First-principles data

Within DFT-LDA, monoclinic Ca₂Ag₃In in Cm, No. 8 is found to have a DOS near EF (about ±0.4 eV) of 0.533 states/eV per atom.

monoclinic Sn₂TeSe₄S₂ in C2, No. 5 was studied in MS0 (remark: doubtful: it includes the strain energy of another functional's geometry), where its enthalpy of formation equals -0.22 eV atom⁻¹.

Within HSE06 hybrid DFT, HfAl2Mn3 in P4/mmm is found to have a DOS near EF (about ±0.2 eV) of 0.398 states/eV per atom, a spin polarisation near the Fermi level of -37.47 % and a largest local magnetic moment (spin contribution) of 4.139 μ_B.

When unstrained FePt3 (Pm-3m) is measured, the ordered moment is 3.3 μB (for Fe, neutron diffraction). isoferroplatinum (FePt₃) (ε_biax = +1.6% in the (001) plane, all other strains zero) was studied in HSE06 hybrid DFT (remark: not the ground state), where its DOS near EF (about ±0.2 eV) equals 0.333 states/eV per atom, its spin polarisation near the Fermi level equals -25.76 %, its largest local magnetic moment (spin contribution) equals 3.880 μ_B, its strain energy per atom equals 12.29 meV atom⁻¹ and its mean in-plane stress σ∥ (positive = tensile) equals 7.983 GPa.